Simulation summary

Formula & Symmetry & Case & Functional & Remark & Result & observed \\
\hline
β-HgS & - & - & DFT-PBEsol & without LO-TO splitting & highest Γ-point phonon frequency 171 cm⁻¹ & HgS (F-43m): highest zone-centre phonon 177 cm⁻¹ (film, optical spectra) \\
In₂PN & #115 & - & DFT (LDA) & - & formation energy per atom -0.05 eV/atom & - \\
BeZnSeTe & #156 & -1.5% biaxial strain in the (0001) plane & HSE06+D3(BJ) & - & calculated VBM–CBM gap 2.47 eV & - \\
Ga₂AlAs₃ & #119 & +2.25% uniaxial strain along [100] & GFN1-xTB (tight binding) & - & total energy per atom referenced to zero strain 2.551 meV/atom; tension-positive uniaxial stress 1.531 GPa & - \\
NiRhAl & P3m1 & - & DFT-r2SCAN & - & intrinsic resistivity at 300 K 9.6 μΩ-cm & - \\
ordered Mg₀.₅Zn₀.₅O & #115 & - & DFT-PBEsol & - & electron effective mass 0.26 mₑ & - \\
rock-salt ZrN & Fm-3m & +1.5% uniaxial strain along [110] & DFT-PBEsol & - & intrinsic resistivity at 300 K 11.7 μΩ-cm & unstrained ZrN (fcc, Fm-3m): resistivity 21 μΩ cm \\
cubic AlP & - & -1% uniaxial strain along [111] & PET-OMAD-S (machine-learned potential) & - & total energy per atom referenced to zero strain 0.866 meV/atom; tension-positive uniaxial stress -1.360 GPa & - \\